## RhO2 in P42/mnm, +1.5% uniaxial strain along [110]
DFT-r2SCAN results
calculated band gap: 0.00 eV

## Ga3AlN4 in Pm
r2SCAN+D3(BJ) results
calculated band gap: 2.95 eV
measured: Al0.25Ga0.75N (alloy): optical gap = 4.2 eV (film, nanostructure, 10 K, approximate absorption edge, waveguide layer in GaN quantum dot heterostructure, photoluminescence excitation)

## cubic perovskite AgNbO3
DFT-r2SCAN results
calculated band gap: 1.78 eV
measured: AgNbO3 (perovskite): band gap = 2.8 eV

## SrLaScO4 in I4mm, on the lattice of SrLaAlO4
DFT-PBE results
calculated band gap: 3.09 eV

## TiTaAg2 in P4/mmm
SCAN results
calculated band gap: 0.00 eV

## SnSSe, sheet, +1.5% uniaxial strain in its plane, at right angles to a shortest lattice vector
DFT (LDA) results
calculated band gap: 0.63 eV

## Pb3ZrTi2O9 in P4mm, #99, +3% biaxial strain in the (001) plane
DFT-PBE results
calculated band gap: 1.58 eV

## YAlSe3 in Imma
HSE06@PBE results
calculated band gap: 1.39 eV

## YMoSe3 in P3m1, +3.6% biaxial strain in the (0001) plane
DFT-PBE results
calculated band gap: 0.00 eV

## Fe4Co3Ni in P4/mmm, P4/mmm order with 33% unlike pairs
DFT-PBE results
calculated band gap: 0.00 eV

## GaAlPSb in R3m, -3% biaxial strain in the (10-10) plane
DFT-PBEsol results
calculated band gap: 0.00 eV

## SiO2 in C2
HSE06@PBE results
calculated band gap: 7.49 eV
measured: SiO2 (hexagonal, P3121): band gap = 8.9 eV (direct)

## InGaO3 in R3c, #161, +1.6% uniaxial strain along [11-20], other dimensions held
vdW-DF-cx results
calculated band gap: 1.54 eV
measured: unstrained InGaO3 (β-Ga2O3 type, C2/m): band gap = 3.3 eV (approximate)

## NbWCN in Pmn21, #31
DFT-PBE results
calculated band gap: 0.00 eV

## PbSnO2, sheet, -1.5% uniaxial strain along a shortest lattice vector
DFT-HSE06 results
calculated band gap: 3.32 eV

## HfNi12Ga3 in P4/mmm, +1% biaxial strain in the (001) plane
DFT (LDA) results
calculated band gap: 0.00 eV

## AuLiTe4 in P2/c
DFT-PBE results
calculated band gap: 0.15 eV

## ZrVS4 in P-6m2, #187, +0.5% biaxial strain in the (0001) plane
HSE03 results
calculated band gap: 0.00 eV

## BeS2 in Cccm, #66
DFT-PBEsol results
calculated band gap: 1.09 eV

## ordered MoSe1.5Te0.5 in P3m1, #156, +1.6% biaxial strain in the (0001) plane
HSE06@PBE results
calculated band gap: 1.04 eV
measured: MoSe1.5Te0.5 (alloy, P63/mmc): optical gap = 1.42 eV (1 layer, photoluminescence peak)

## PbSrTi2O6 in P4mm, #99
GW (G0W0@PBE) results
calculated band gap: 3.31 eV
measured: Pb0.5Sr0.5TiO3 (alloy): optical gap = 3.55 eV (film)

## ordered Cd0.2Zn0.8Te in I-4m2, #119
DFT-PBEsol results
calculated band gap: 0.83 eV

## ordered HfS1.2Se0.8 in P-3m1, #164, P-3m1 order with 20% unlike pairs
DFT (LDA) results
remark: doubtful: the gap is so narrow that the bands may be crossed or inverted
calculated band gap: 0.11 eV
measured: HfS1.2Se0.8 (alloy, CdI2-type layered hexagonal, P-3m1): band gap = 1.66 eV (300 K, optical absorption)

## ordered Sn0.125Si0.875C in P3m1, #156
revPBE results
calculated band gap: 0.91 eV

## cassiterite (SnO2)
HSEsol results
calculated band gap: 2.64 eV
measured: band gap = 3.7 eV (rutile)

## ordered Sr0.5Ca0.5O in P4/mmm, #123
r2SCAN0 results
calculated band gap: 6.00 eV

## ordered Sb2Se0.5Te2.5, sheet, +2% biaxial strain in its plane
GLLB-SC results
calculated band gap: 0.79 eV

## Cd2SSe in Amm2
HSE03 results
calculated band gap: 0.48 eV

## Li2La2Ti3O10 in I4/mmm, #139
DFT-PBEsol results
calculated band gap: 2.12 eV
measured: band gap = 3.64 eV (powder)

## BiS2 in Pa-3
DFT (LDA) results
calculated band gap: 0.00 eV
measured: BiS2 (C2/m): optical gap = 1.1 eV (at an unstated temperature, by UV-Vis-NIR spectroscopy)

## triclinic RuP4
DFT-PBEsol results
calculated band gap: 1.05 eV
measured: band gap = 0.64 eV (h, triclinic, powder, 400 to 550 K, thermal gap, twice the resistivity activation energy, resistivity vs temperature)

## ordered In0.125Ga0.125Al0.75N in Pm, #6, +2.4% uniaxial strain along [010], other dimensions held
HSE06@PBE results
calculated band gap: 3.75 eV